When intermetallic Mn₃Fe₂Ni₅ (P4/mmm) is calculated with LDA, the computed band gap is 0.00 eV.
We ran PBE+D3 on ferroelectric sodium nitrite (+2% uniaxial strain parallel to [010]) and found that its electron band mass is 3.08 mₑ.
We ran LDA on La2AgPbSb4 (P-4m2) and found that its formation energy is -0.65 eV atom⁻¹.
We ran r²SCAN on cesium yttrium titanium oxide (CsYTi₂O₆) (P4/mmm) and found that its computed band gap is 1.89 eV.
We ran LDA on TaVO5 (P2/m) (at 5 GPa) and found that its computed band gap is 1.05 eV.
When intermetallic NbAl₂ (I4/mmm) (P = 9 GPa) is calculated with LDA, the near-Fermi-level density of states (DOS, window half-width ≈ 0.2 eV) is 0.677 states/eV per atom and the average electron speed at the Fermi level is 4.664 10⁵ m/s.
We ran PBE on HAlO2 (Pa-3) and found that its electron band mass is 0.38 mₑ.
We ran HSE06 on Ge3Si2 (R3m) (+3% biaxial strain in the (100) plane, other dimensions held) (remark: doubtful: the step to a band edge, which was taken from another method's bands, may not hold here) and found that its computed band gap is 0.61 eV. In the lab, Si0.4Ge0.6 (alloy, amorphous) shows an optical gap of 1.41 eV (film, hydrogenated alloy).
We ran PBEsol on SnGe3O8 (Cmmm) (+1.2% uniaxial strain along [010]) and found that its mean atomic volume is 10.2 Å^3/atom.
We ran PBEsol on ErNi₂B₂C (I4/mmm) and found that its formation energy is -0.52 eV atom⁻¹.
We ran HSE06@PBE on sodium zinc selenide (Na₂ZnSe₂) (Ibam) and found that its computed minimum direct band gap is 2.672 eV. When it is measured, the band gap is 2.9 eV (powder, diffuse reflectance).
When alpha-quartz silica ((0001)-plane biaxial strain: -1.5%, cell clamped out of plane) is calculated with PBE, the computed minimum direct band gap is 6.027 eV. As measured, unstrained SiO2 (P42/mnm) has an optical gap of 8.75 eV (single crystal, 290 K, optical absorption threshold).
We ran PBEsol on OsO3 (Pm-3m) and found that its near-Fermi-level density of states (DOS, window half-width ≈ 0.2 eV) is 0.388 states/eV per atom, its average electron speed at the Fermi level is 6.926 10⁵ m/s, its G_VRH is 123.6 GPa, its Young's modulus (Voigt–Reuss–Hill average) is 318.3 GPa, its elastic constant C11 is 620.4 GPa and its elastic constant C12 is 65.10 GPa.
We ran PBE0 on rock-salt AgBr (Fm-3m) and found that its computed minimum direct band gap is 4.161 eV. In experiments on AgBr (phase not stated), the smallest direct gap is 4.44 eV (4.2 K, exciton peak plus binding energy, optical absorption).
When zirconium vanadium oxide (ZrV₃O₈) (P4̄m2) is calculated with PET-OMat-S (machine-learned potential), the lowest ω_opt(Γ) (< 0 if imaginary) is -278.4 cm-1.
We ran PBEsol on lanthanum copper aluminum oxide (LaCu₂AlO₄) (C2/m) (P = 10 GPa) and found that its mean atomic volume is 12.7 Å^3/atom.
We ran r²SCAN on indium lithium oxide (InLiO) (P4/mmm) ((001) plane strained biaxially by +1%) (remark: without LO-TO splitting) and found that its top zone-centre optical mode is 377 cm-1.
We ran PBEsol on zirconium silicate (Fmmm) and found that its theoretical density is 2.126 g/cc, its mean nearest-neighbour (NN) spacing is 1.728 Å, its lattice parameter along the a axis is 5.561 Å, its b-axis lattice constant is 13.59 Å, its c-axis lattice parameter is 15.16 Å and its average of the 4 shortest interatomic distances from the Zr site is 1.941 Å. In the lab, ZrSiO4 (phase not stated) shows a density of 4.68 g/cm³.
When zirconium tantalum carbide (ZrTa₂C₃) (C2/m) (C2/m ordering) is calculated with PET-MAD-S 1.6 (machine-learned potential), the total-energy difference E − E(ordered Immm) is -5.172 meV per atom.
We ran PBEsol on CsCl-type AgMg (using the AgCd cell parameters) and found that its near-Fermi-level density of states (DOS, window half-width ≈ 0.2 eV) is 0.288 states/eV per atom, its average electron speed at the Fermi level is 13.00 10⁵ m/s, its G_VRH is 32.92 GPa, its Young's modulus (Voigt–Reuss–Hill average) is 84.50 GPa, its elastic constant C11 is 84.68 GPa and its elastic constant C12 is 55.28 GPa. As measured, unstrained AgMg (Pm-3m) has a C11 of 85 GPa and a C12 of 56.35 GPa (single crystal, 300 K, ultrasonic pulse-echo).
We ran MACE-MPA-0 (machine-learned potential) on cubic cadmium fluoride and found that its mean atomic volume is 13.8 Å^3/atom. Measurements on it find a volume of 13.03 Å³/atom (diffraction).
We ran PET-MAD-S 1.6 (machine-learned potential) on InVO₂S₂ (Cmmm) and found that its lowest ω_opt(Γ) (< 0 if imaginary) is -148.6 cm-1.
When strontium lead zirconium oxide (Sr₂PbZrO₆) (Fm3̄m) is calculated with r²SCAN, the mean atomic volume is 14.7 Å^3/atom.
We ran LDA on rock-salt SnTe (Fm-3m) and found that its mean atomic volume is 30.5 Å^3/atom. Experiment gives SnTe (Fm-3m) a volume of 31.55 Å³/atom (diffraction).
When WMo3Se2Te6 (P3m1) is calculated with rVV10, the computed minimum direct band gap is 0.888 eV.
We ran EAM (force field) on hcp ruthenium ((101̄0)-plane biaxial strain: -2.4%, cell clamped out of plane) and found that its strain energy Es is 117.0 meV per atom and its half-trace of the in-plane stress tensor (compression negative) is -73.39 GPa.
When SrCaZrCrO₆ (Pmmm) is calculated with CHGNet 0.3.0 (machine-learned potential) (remark: without LO-TO splitting), the top zone-centre optical mode is 850 cm-1.
We ran LDA on Pt2LaZn (P4/mmm) (remark: doubtful: it includes the strain energy of another functional's geometry) and found that its formation energy is -0.67 eV atom⁻¹.
When Ba₂PCl (R3̄m) (ε = +1.6% along [112̄0], all other strain components zero) is calculated with PBEsol (remark: without LO-TO splitting), the top zone-centre optical mode is 218 cm-1.
We ran PBE on α-aluminum (P = 6 GPa) and found that its near-Fermi-level density of states (DOS, window half-width ≈ 0.2 eV) is 0.367 states/eV per atom and its average electron speed at the Fermi level is 14.68 10⁵ m/s.
We ran LDA (VWN)+SOC on a two-dimensional (2D) nanosheet of tungsten disulfide (ε_biax = +1.5% in plane) and found that its computed minimum direct band gap is 1.457 eV.
We ran rSCAN on PbGeSi₁₄ (P4̄m2) (remark: doubtful: it includes the strain energy of another functional's geometry) and found that its formation energy is 0.10 eV atom⁻¹.